Simulation summary

PET-OMat-S (machine-learned potential) run on (100) CuAl2-type dichromium boride surface, thickness t = 7.6 Å finished: surface energy = 4.12 J/m²
r2SCAN meta-GGA run on (010) alpha-HGaO2 surface (Pnma, orthorhombic), thickness t = 4.5 Å finished: calculated band gap = 3.45 eV; vs expt.: HGaO2 (Pnma): band gap = 4.9 eV (nanostructure, UV-vis absorption)
DFT (PBEsol) run on (100) intermetallic Pt2Au surface (I4/mmm, tetragonal), thickness t = 8.4 Å finished: calculated band gap = 0.00 eV
DFT (PBEsol) run on Ti2InN (P63/mmc), Mg substituting for Ti, 1 in 16 finished: substitution energy = 1.58 eV
HSE06 hybrid DFT run on BiAlO3 (bismuth aluminum oxide) (Pnma, orthorhombic), (100) surface, thickness t = 10.8 Å finished: calculated band gap = 3.52 eV
HSE06 hybrid DFT run on CaAuAl4Ge2 (calcium gold aluminum germanide) (R-3m, rhombohedral), point defect In(Al) (next to 1 Au and 3 Ge), site fraction 1/16 finished: density of states within about 0.4 eV of the Fermi level = 0.158 states/eV per atom
vdW-DF2 run on NbNi2Al5 (C2/m), Fe substituting for Ni, 1 in 8 finished: density of states within about 0.4 eV of the Fermi level = 0.310 states/eV per atom
DFT (PBEsol) run on (110) intermetallic Ir2PdGa3 surface (P4/mmm, tetragonal), thickness t = 10.3 Å finished: work function = 5.00 eV
B1WC run on InGa3Al4Sb4As4 (P1, triclinic) finished: calculated band gap = 0.88 eV
r2SCAN meta-GGA run on HfCrN (hafnium chromium nitride) (P4/nmm, tetragonal), point defect Ni(Cr), site fraction 1/8 (remark: doubtful: the cells may be in different spin or electronic states, so their differences needn't come from the stated change) finished: substitution energy = -1.42 eV
r2SCAN+D3(BJ)-ATM run on PdAg2F5 (P-1), neutral Pd vacancy, 32-atom cell finished: calculated widest gap near the Fermi level = 0.242 eV, calculated gap between filled and empty levels = 0.049 eV
DFT-LDA run on RbLiTe (rubidium lithium telluride) (P4/nmm, tetragonal) finished: electron effective mass = 0.22 electron masses